Computed values

* tetragonal ordered Hg0.8Zn0.2Se (I-4m2): PBE density 7.166 g/cm³, mean distance to the nearest neighbour 2.652 Å, lattice constant a 4.344 Å, lattice constant c 31.02 Å, mean distance from the Se site to its 4 nearest neighbours 2.671 Å
* monoclinic TiZr3O6Se2 (Pm), pressure: 6 GPa: r²SCAN calculated smallest direct gap 1.381 eV
* hexagonal NbHfN2 (P-6m2), +1% equibiaxial strain in (0001): PET-OMat-S (machine-learned potential) energy relative to the unstrained cell 3.941 meV/atom, mean in-plane stress, positive in tension 5.508 GPa
* cubic SnTiBa2O6 (Fm-3m): rigid-ion Morse (force field) volume 13.4 Å³ per atom
* monoclinic ordered Sn0.75Ge0.25O2 (C2/m): PET-OMat-S (machine-learned potential) volume 11.9 Å³ per atom
* orthorhombic AlB5N3P3 (Amm2): r2SCAN+D3(BJ) lattice constant a 6.292 Å, lattice constant b 2.553 Å, lattice constant c 21.80 Å, density 2.048 g/cm³, mean distance to the nearest neighbour 1.615 Å
* Mo3VS8 (Pmm2), +1% biaxial strain in the (010) plane, other dimensions held: PBE+D3(BJ) density of states within about 0.4 eV of the Fermi level 0.241 states/eV per atom, energy relative to the unstrained cell 2.909 meV/atom, mean in-plane stress, positive in tension 2.654 GPa
* BSb, two-dimensional (2D) nanosheet: r2SCAN+rVV10 calculated band gap 0.44 eV
* W4Se5Te3 (P3m1), -1.2% biaxial strain in the (0001) plane: PBE+D3(BJ) volume 21.0 Å³ per atom
* rhombohedral SnCaSe2 (R-3m): MACE-MPA-0 (machine-learned potential) elastic constant C44 34.40 GPa, Poisson's ratio (Hill average) 0.279, longitudinal speed of sound in a polycrystal 4.183 km/s, transverse speed of sound in a polycrystal 2.315 km/s, elastic Debye temperature 253.2 K
* trigonal Ga2InAs3 (P3m1): PBEsol mean distance to the nearest neighbour 2.479 Å, lattice constant a 4.107 Å, lattice constant c 10.09 Å, mean distance from the As site to its 4 nearest neighbours 2.519 Å
* ZrTiO4 (I-4m2): PBE (remark: without LO-TO splitting) top optical phonon 635 cm⁻¹ [experimental value: ZrTiO4 (zirconium titanate, Zr/Ti disordered, Pbcn): highest zone-centre phonon 790 cm⁻¹ (powder, Raman spectroscopy)]
* trigonal AlAg (P3m1): TPSS density of states within about 0.2 eV of the Fermi level 0.283 states/eV per atom
* cubic GaAs: GW (G0W0@PBE) calculated smallest direct gap 0.619 eV [experimental value: band gap 1.42 eV (300 K, bulk)]
* trigonal Pb2K2PSb (P3m1): rev-vdW-DF2 elastic constant C13 14.30 GPa, elastic constant C33 25.87 GPa, elastic constant C44 13.82 GPa, Poisson's ratio (Hill average) 0.255, longitudinal speed of sound in a polycrystal 2.733 km/s, transverse speed of sound in a polycrystal 1.568 km/s
* cubic perovskite TiBaO3, shear strain of +2.25% between the [110] and [001] directions: PBE0 (remark: doubtful: it includes the strain energy of another functional's geometry) energy relative to the unstrained cell 2.845 meV/atom